{"formula": "cubic Rb2TlScCl6", "sg": "No. 225", "xc": "PBEsol", "cell parameter a [angstrom]": 10.87, "ρ [g cm⁻³]": 3.278, "avg. NN distance rNN [angstrom]": 2.791}
{"formula": "tetragonal Ba3Zr2SnO9", "sg": "No. 123", "xc": "vdW-DF2", "volume per atom [Å3/atom]": 16}
{"formula": "InGaN2", "sg": "P3m1", "case": "at 6 GPa", "xc": "PBE0@PBE", "theoretical smallest direct gap [eV]": 2.167, "experiment": "In0.5Ga0.5N (alloy, wurtzite, P63mc): band gap 1.75 eV (film, 295 K, optical absorption)"}
{"formula": "PbTi2SnO6", "sg": "P4/mmm", "xc": "mBJ", "theoretical smallest direct gap [eV]": 1.688}
{"formula": "orthorhombic ZrAg5Sn2", "sg": "No. 25", "case": "under biaxial strain of +1% in the (100) plane", "xc": "LDA", "density of states N(E) averaged over approximately EF ± 0.2 eV [states/eV per atom]": 0.429, "ΔE vs. the undeformed cell [meV/atom]": 2.079, "direction-averaged in-plane stress σip (positive for tension) [GPa]": 1.708}
{"formula": "rhombohedral GeTe", "case": "under 6 GPa pressure", "xc": "r2SCAN", "dilatation ΔV/V [%]": -12.02}
{"formula": "rock-salt CaS", "sg": "Fm-3m", "xc": "r2SCAN", "average electron effective mass [m₀]": 0.42}
{"formula": "orthorhombic Hf2ZrNbO8", "sg": "No. 25", "xc": "SevenNet-l3i5 (machine-learned potential)", "lowest zone-centre optic mode frequency (negative when imaginary) [cm-1]": -27.08}